DFT (PBE) run on monoclinic NbZrO4 (niobium zirconium oxide) (Pc) (remark: doubtful: it includes the strain energy of another functional's geometry) finished: enthalpy of formation = -2.9 eV/atom
DFT (r2SCAN) run on SnGeSe2 (R-3m) finished: enthalpy of formation = -0.3 eV/atom
DFT (r2SCAN) run on tetragonal ordered Hf0.5Ti0.5O2 (P-4m2) finished: enthalpy of formation = -3.5 eV/atom; vs measured: HfTiO4 (orthorhombic alpha-PbO2 type, disordered, Pbcn): formation enthalpy -2034 kJ/mol (powder, 298 K, oxide-melt solution calorimetry with tabulated oxide enthalpies)
DFT (LDA) run on trigonal Zn3SeTe2 (P3m1) (remark: doubtful: it includes the strain energy of another functional's geometry) finished: enthalpy of formation = -0.5 eV/atom
DFT (r2SCAN) run on NiAs-type PtBi (P63/mmc) (remark: doubtful: it includes the strain energy of another functional's geometry) finished: enthalpy of formation = -0.3 eV/atom
rSCAN run on tetragonal AlNbO4 (aluminium niobate) (P-4m2) (remark: doubtful: it includes the strain energy of another functional's geometry) finished: enthalpy of formation = -2.9 eV/atom
SevenNet-0 (machine-learned potential) run on cubic Mg-Ru compound MgRu2 (Fd-3m) finished: enthalpy of formation = 0.0 eV/atom
DFT (LDA) run on tetragonal ordered SrZr0.5Ti0.5O3 (P4mm) (remark: doubtful: it includes the strain energy of another functional's geometry) finished: enthalpy of formation = -3.7 eV/atom
DFT (LDA) run on hexagonal Ge3Hf3N8 (P-6) (remark: doubtful: it includes the strain energy of another functional's geometry) finished: enthalpy of formation = -1.1 eV/atom
PBE+D3(BJ) run on trigonal ordered GaTe0.5Se0.25S0.25 (P3m1) finished: enthalpy of formation = -0.4 eV/atom
DFT (PBEsol) run on tetragonal ordered NaAgSe0.5Te0.5 (P4mm) finished: enthalpy of formation = -0.5 eV/atom
PBE+D3 run on orthorhombic silver(I) sulfate (remark: doubtful: it includes the strain energy of another functional's geometry) finished: enthalpy of formation = -0.8 eV/atom; vs measured: formation enthalpy -716 kJ/mol (298.15 K, evaluated thermochemical table)
DFT (LDA) run on monoclinic Hg2ZnTe3 (mercury zinc telluride) (C2) (remark: doubtful: it includes the strain energy of another functional's geometry) finished: enthalpy of formation = -0.2 eV/atom
TPSS run on Tl2ZnI4 (P21) (remark: doubtful: it includes the strain energy of another functional's geometry) finished: enthalpy of formation = -0.7 eV/atom
PET-OMat-S (machine-learned potential) run on orthorhombic Ta-Ti-Co-Al compound TaTiCo6Al4 (Pmm2) finished: enthalpy of formation = -0.5 eV/atom
PBE+U run on orthorhombic NaCrVO4 (sodium chromium vanadium oxide) (Pnma) finished: enthalpy of formation = -2.4 eV/atom
DFT (r2SCAN) run on monoclinic ordered Hf0.5Ti0.5VO4 (Cm) (remark: doubtful: it includes the strain energy of another functional's geometry) finished: enthalpy of formation = -3.1 eV/atom
DFT (PBEsol) run on monoclinic Ir2Ni6TiSi3 (iridium nickel titanium silicide) (Pm) finished: enthalpy of formation = -0.6 eV/atom
DFT (LDA) run on tetragonal ordered Ti0.5Hf0.5RuN (P4mm) finished: enthalpy of formation = -0.2 eV/atom
DFT (PBE) run on orthorhombic AuCuHgI4 (gold copper mercury iodide) (P222) finished: enthalpy of formation = -0.3 eV/atom
PW91 run on tetragonal ordered In0.25Ga0.25Al0.5Sb (P-4m2) (remark: doubtful: it includes the strain energy of another functional's geometry) finished: enthalpy of formation = -0.2 eV/atom
SCAN run on orthorhombic Ni6Al2BiSb (nickel aluminum bismuth antimonide) (Pmm2) (remark: doubtful: it includes the strain energy of another functional's geometry) finished: enthalpy of formation = -0.1 eV/atom
DFT (PBEsol) run on rhombohedral Au-In-Sn compound Au4InSn (R3) finished: enthalpy of formation = -0.1 eV/atom
DFT (PBE) run on tetragonal Ti-Nb compound Ti3Nb (I4/mmm) finished: enthalpy of formation = 0.1 eV/atom